Calculated properties

| Formula | Symmetry | Case | Functional | Volume per atom [Å³ per atom] | measured |
|---|---|---|---|---|---|
| CrB-type GaNd | - | biaxial ε∥ = +2%, (010) plane | GGA-PBE | 27 | unstrained GaNd (Cmcm): volume 26.04 Å³/atom (diffraction) |
| TaPb₂TiO₆ | P4/mmm, no. 123 | external pressure of 12 GPa | MACE-MPA-0 (machine-learned potential) | 12 | - |
| Zn₃S₂Se | I-4m2, no. 119 | - | WC | 20 | - |
| Sn₂HgCdS₄ | P3m1, no. 156 | - | GGA-PBEsol | 26 | - |
| ordered InP₀.₂₅As₀.₇₅ | R3m, no. 160 | biaxial ε∥ = +1.5%, (0001) plane | LAK | 30 | - |
| MoZr2SiO8 | P-42m | at 7.5 GPa | CHGNet 0.3.0 (machine-learned potential) | 11 | - |
| ordered CdS₀.₅Te₀.₅ | Cm, no. 8 | - | GGA-PBE | 31 | - |
| Ge3Sn3N8 | C2 | - | PET-OMat-S (machine-learned potential) | 13 | - |